Simulation summary

CsBiS2 [R3m] / DFT (PBEsol) / formation energy per atom -0.80 eV/atom
Mg3RuPd2InGa2 [Amm2] / AM05 (remark: doubtful: it includes the strain energy of another functional's geometry) / formation energy per atom -0.42 eV/atom
Si2H7NS [Cc] / DFT-LDA (remark: doubtful: it includes the strain energy of another functional's geometry) / formation energy per atom -0.33 eV/atom
CdZn3SeTe3 [Amm2] / DFT-LDA (remark: doubtful: it includes the strain energy of another functional's geometry) / formation energy per atom -0.38 eV/atom
InB2NSb2 [P3m1] / r2SCAN meta-GGA / formation energy per atom 0.14 eV/atom
As2OS2 [C2/m] / rev-vdW-DF2 / formation energy per atom -0.53 eV/atom
C4H5N3O5 [P-1] / r2SCAN+rVV10 (remark: doubtful: it includes the strain energy of another functional's geometry) / formation energy per atom -0.54 eV/atom
Ge3SbO4F3 [P1] / HSE06 hybrid DFT (remark: doubtful: it includes the strain energy of another functional's geometry) / formation energy per atom -1.53 eV/atom
MgPd5Cu2 [I4/mmm] / PET-MAD-S 1.6 (machine-learned potential) / formation energy per atom -0.30 eV/atom
V2CoNi2Si4 [P3m1] / DFT-LDA / formation energy per atom -0.28 eV/atom
Cs2UO4 (caesium uranate) [Cmmm] / r2SCAN+D4 (remark: doubtful: it includes the strain energy of another functional's geometry) / formation energy per atom -2.74 eV/atom; vs experiment: Cs2UO4 (I4/mmm): formation enthalpy -1930 kJ/mol (298.15 K, solution calorimetry)
SrCl2 (strontium dichloride) [P63/mmc] / r2SCAN meta-GGA / formation energy per atom -2.67 eV/atom; vs experiment: SrCl2 (Fm-3m): formation enthalpy -828.4 kJ/mol, or -2.862 eV/atom (298 K)
Fe7InN2 [Fm-3m] / PET-OMat-S (machine-learned potential) / formation energy per atom -0.04 eV/atom
V2Al [I4/mmm] / AM05 / formation energy per atom -0.18 eV/atom
AgGe2As3 [Cc] / PET-OMat-S (machine-learned potential) / formation energy per atom 0.03 eV/atom
Cs2Sb2TeSe3 [P1] / SCAN (remark: doubtful: it includes the strain energy of another functional's geometry) / formation energy per atom -0.72 eV/atom
BeAu2F4 [I-42m] / SCAN / formation energy per atom -1.64 eV/atom
Ca2LaTaO6 [R-3] / HSE06 hybrid DFT / formation energy per atom -3.23 eV/atom
Hg2Cd6S7Se [P3m1] / TPSS (remark: doubtful: it includes the strain energy of another functional's geometry) / formation energy per atom -0.48 eV/atom
URh2Ga2 [Fmmm] / DFT (PBEsol) / formation energy per atom -0.40 eV/atom
Pd2GeSe6 [C2/m] / rev-vdW-DF2 / formation energy per atom -0.27 eV/atom
AgIn2Cl7 [R-3m] / DFT (PBEsol) / formation energy per atom -0.73 eV/atom
C2H6Ca [P21/c] / r2SCAN+D3(BJ) / formation energy per atom -0.27 eV/atom
HfTiV2N4 [Pmm2] / DFT (PBEsol) / formation energy per atom -1.55 eV/atom